Computed values

S3Sb4 [R-3m, no. 166] by r2SCAN+D4 → density 5.19 g/cm³, energy above competing phases 79 meV/atom, states at Fermi level 0.08 per eV per atom
In3Te2 (indium telluride) [R-3m, no. 166], H(i) center by r2SCAN+rVV10 → binding energy of one added H atom -0.75 eV, volume that one added H atom takes up 15.6 Å³, change of the cell's net moment with one H atom added 0.00 μB
LiY3Te4 (lithium yttrium telluride) [I4/mmm, no. 139] by r2SCAN+rVV10 → energy of formation -1.55 eV/atom
orthorhombic triiron boride [Pnma, no. 62] by r2SCAN meta-GGA → largest atomic moment 2.67 μB, magnetisation 2.10 T, size of the spin polarisation at Fermi level 22 %, lead of parallel spins over the best other order 220 meV per magnetic atom; vs experiment: Fe3B (phase not stated): saturation magnetisation = 1.608 T
Ca3SbBO3 [P63/mmc], interstitial O by r2SCAN, against HSE06's band edges → defect's acceptor level, above the valence-band top 1.47 eV, defect's deepest level, from the nearer band edge 1.42 eV
(001)-oriented GeNiO4Zn surface [P4_122, no. 91] by r2SCAN+U → ionization energy 5.93 eV
Zr6CoIn2 [P-62m] by r2SCAN meta-GGA → mean energy of a set of vacancies 2.14 eV
cation-ordered wurtzite N4WZn3 by G0W0 with spin-orbit coupling → theoretical band gap 3.78 eV; vs experiment: band gap = 4.0 eV (powder, diffuse reflectance)
Ca5In2As6 (calcium indium arsenide) [Pbam, no. 55] by r2SCAN meta-GGA → bulk modulus 51 GPa
olivine GeLiO4Sc by r2SCAN+rVV10 → bulk modulus 107 GPa
bismuth copper oxytelluride [P4/nmm, no. 129] by HSE06 with spin-orbit coupling → excess of the least direct gap over the band gap by HSE06 with spin-orbit coupling 0.08 eV, narrowing of HSE06's band gap by spin-orbit coupling 0.24 eV
O6SiSrTe [P312, no. 149] by HSE06+D3 → theoretical least direct gap 5.93 eV, theoretical band gap with spin-orbit coupling 5.73 eV, density 5.02 g/cm³, energy above competing phases -18 meV/atom